First-principles data

formula, space group, system, functional, result, lab value
enargite-type copper selenophosphate, -, -, HSE06, theoretical least direct gap 1.07 eV, band gap = 1.35 eV (optical band gap)
rhombohedral Sc₆MoO₁₂, R-3, -, r2SCAN, lattice thermal conductivity in its best direction at 300 K by the Boltzmann equation in r2SCAN 6.18 W/(m K), -
Ho3Pt4, R-3, -, r2SCAN, volume 20 Å³/atom, -
monoclinic FeZrSbO₆, P2₁/c, -, HSE06, theoretical least direct gap 3.93 eV, -
tetragonal Ag₂HgSiTe₄, I-4, -, "r2SCAN+rVV10 with independent particles and HSE06's gap, where absorption reaches 1 per μm", photon energy at which absorption reaches 1 per μm 1.20 eV, -
double perovskite Sr₂InOsO₆, -, -, r2SCAN, net moment 0.0 μB/atom, -
monoclinic TlSbP₂S₆, P2₁, -, r2SCAN+rVV10, lattice thermal conductivity in its best direction at 300 K by the Boltzmann equation in r2SCAN 0.70 W/(m K), -
AuScS2, P63/mmc, -, HSE06, theoretical band gap 2.0 eV, -
ScMo2O6, P21, -, r2SCAN+U, volume 12 Å³/atom, -
ZnAlAsS, R3m, temperature: 300, HSE06, lattice thermal conductivity along c at 300 K by the Boltzmann equation in HSE06 17.82 W/(m K), -
double perovskite Cs2NaScCl6, Fm-3m, -, G0W0 from r2SCAN, "theoretical least direct gap by G0W0, before the exciton 7.41 eV", -
NaBiO2, C2/c, -, r2SCAN, volume 16 Å³/atom, volume = 15.60 Å³/atom (diffraction)
Y4Pd3Al16, P4/mmm, -, r2SCAN, shear modulus 64 GPa; Young's modulus 158 GPa, -
orthorhombic Cu₂SnTeSe₂, Cmc2₁, -, r2SCAN+rVV10, energy of formation -0.2 eV/atom, -
tetragonal In₄As₃Te, I-42m, -, r2SCAN+rVV10, energy of formation -0.3 eV/atom, -
tetragonal Al₂SbP, I-42d, -, HSE06, theoretical band gap 1.8 eV, -